First-principles data

crystal & space group & case & functional & result & lab value \\
\hline
Os5Pd2 & R-3m & - & r²SCAN & formation energy 0.07 eV per atom & - \\
Sc2HfSiO12As2 & #74 & - & r²SCAN & density 5.22 g/cm³; energy above competing phases 32 meV/atom; cohesive energy 6.04 eV/atom & - \\
TaCa2Na3O6 & #70 & - & r²SCAN & net magnetic moment 0.00 μB per atom & - \\
CeIr3B & Pm-3m & - & r²SCAN & volume 15.3 Å³ per atom & - \\
InTl3Ca2N & #156 & - & r2SCAN+rVV10 & net magnetic moment 0.00 μB per atom & - \\
thallium monosulfide (TlS) & #71 & - & r2SCAN+rVV10 & volume 30.3 Å³ per atom & TlS (I4/mcm): volume = 25.76 Å³/atom (diffraction) \\
MgY2NSe2F & #2 & (2 0 1) facet & r²SCAN & adsorption energy of whole H2 in r2SCAN -0.16 eV & - \\
rock salt scandium(III) nitride & #225 & (1 0 0) facet & r²SCAN & surface energy 1.36 J/m² & - \\